Computed values

compound & space group & case & theory & remark & result & experiment \\
\hline
trigonal Se & P3$_1$21, #152 & (11$\bar{2}$0) in-plane biaxial strain of -0.8% & MACE-MPA-0+D3(BJ) (machine-learned potential) & - & atomic volume 28.5 A^3/atom & unstrained Se (P3121): volume = 26.10 Å³/atom (diffraction) \\
Cs$_2$KLa$_3$Te$_6$ & C2/m, #12 & - & HISS+SOC & - & calculated VBM–CBM gap 2.17 eV & - \\
In$_2$Al$_5$As$_4$P$_3$ & R3m, #160 & - & PET-OMat-S (machine-learned potential) & - & atomic volume 23.9 A^3/atom & - \\
Hg$_2$GeTe$_4$ & I$\bar{4}$, #82 & +1.12% [001]/[100] shear strain & DFT-PBEsol & without LO-TO splitting & ω$_{max}$(Γ) 226 1/cm & - \\
SnZn4Se5 & Imm2 & - & DFT-r2SCAN & - & lowest optical-branch frequency at the BZ center (negative for an imaginary mode) 22.47 1/cm; average high-frequency dielectric constant 7.400; static refractive index n(0) averaged over directions 2.720 & - \\
Heusler YAu2In & Fm-3m & - & SevenNet-l3i5 (machine-learned potential) & - & atomic volume 21.5 A^3/atom & volume = 20.47 Å³/atom (diffraction) \\
Zn$_2$SnSiBiAs$_3$ & P1, #1 & - & HISS+SOC & - & atomic volume 25.1 A^3/atom & - \\
MgZrRhZn & F-43m & - & DFT (LDA) & - & DOS within ~0.2 eV of E$_F$ 0.703 states/eV per atom; average v$_F$ 4.135 10⁵ m/s; modulus of rigidity (Hill average) 43.90 GPa; Hill Young's modulus E$_H$ 118.8 GPa; elastic stiffness coefficient c$_{11}$ 169.8 GPa; elastic stiffness coefficient c$_{12}$ 117.4 GPa & - \\
CaGe$_3$S$_4$ & Pm, #6 & (010) in-plane biaxial strain of -2.4% & r2SCAN+rVV10 & doubtful: this method may have relaxed the cell to another structure than the given one & atomic volume 20.0 A^3/atom & - \\
Hg$_6$S$_3$Se$_2$Te & P3m1, #156 & - & MACE-MPA-0 (machine-learned potential) & - & modulus of rigidity (Hill average) 13.03 GPa; Hill Young's modulus E$_H$ 35.37 GPa; elastic stiffness coefficient c$_{11}$ 58.72 GPa; elastic stiffness coefficient c$_{12}$ 34.48 GPa; elastic stiffness coefficient c$_{13}$ 28.67 GPa; elastic stiffness coefficient c$_{33}$ 69.15 GPa & - \\
ordered GaP$_{0.5}$Sb$_{0.5}$ & R3m, #160 & lattice parameters set to In$_2$PSb values & DFT-r2SCAN & - & lowest optical-branch frequency at the BZ center (negative for an imaginary mode) 45.29 1/cm & - \\
BaYAgSe$_3$ & Cmcm, #63 & - & DFT-r2SCAN & - & lowest optical-branch frequency at the BZ center (negative for an imaginary mode) 46.44 1/cm; mean κ$_{lat}$ (T = 300 K) 1.487 W m-1 K-1; average κ$_L$ at 300 K (isotopically pure) 1.495 W m-1 K-1 & - \\
Sc$_7$InO$_{12}$ & Pm, #6 & - & DFT-r2SCAN & - & enthalpy of formation -3.45 eV per atom & - \\
ZrMn2As2 & I4/mmm & - & PBEsol+SOC & - & DOS within ~0.2 eV of E$_F$ 0.775 states/eV per atom; largest local magnetic moment (spin contribution) 2.484 Bohr magnetons; maximum absolute site-resolved orbital moment m$_{orb}$ 0.027 Bohr magnetons & - \\
ordered Ge$_{0.125}$Si$_{0.875}$ & Cm, #8 & (001) in-plane biaxial strain of -0.8% & LC-ωPBE & without LO-TO splitting & ω$_{max}$(Γ) 568 1/cm & - \\
W$_2$Mo$_2$Te$_7$Se & Pm, #6 & - & rVV10 & - & electron band mass 1.01 m_e & - \\
V$_2$Mn & I4/mmm, #139 & (110) in-plane biaxial strain of -1.5% & DFT-r2SCAN & - & out-of-plane strain normal to (110) 1.381 % & - \\
Na$_3$Eu$_2$BiS$_6$ & C2/m, #12 & - & DFT-PBEsol & - & total magnetic moment per atom 1.00 Bohr magnetons per atom & - \\
W$_2$Ta$_2$Si$_7$Ge & I4mm, #107 & - & AM05 & - & DOS within ~0.4 eV of E$_F$ 0.226 states/eV per atom & - \\
BaHOAt & C2/m & - & DFT-PBEsol & doubtful & reciprocal of the direction-averaged inverse hole effective mass 1.126 m_e & - \\
Pt$_5$Pd & P4/mmm, #123 & - & HSEsol & - & DOS within ~0.2 eV of E$_F$ 1.340 states/eV per atom & - \\
KMgAuSe2 & P2/c & - & DFT-HSE06 & - & calculated VBM–CBM gap 3.02 eV & - \\
In2SSeTe & Cm, monoclinic & - & DFT-r2SCAN & - & calculated density 4.928 g/cm3; average nearest-neighbor distance 2.576 Å; cell parameter a 13.63 Å; unit-cell parameter b 4.187 Å; lattice constant c 6.047 Å; β (conventional cell) 113.9 deg & - \\
ScIr$_2$Ga & Fm$\bar{3}$m, #225 & (110) in-plane biaxial strain of +1% & SCAN+rVV10 & - & atomic volume 14.7 A^3/atom & - \\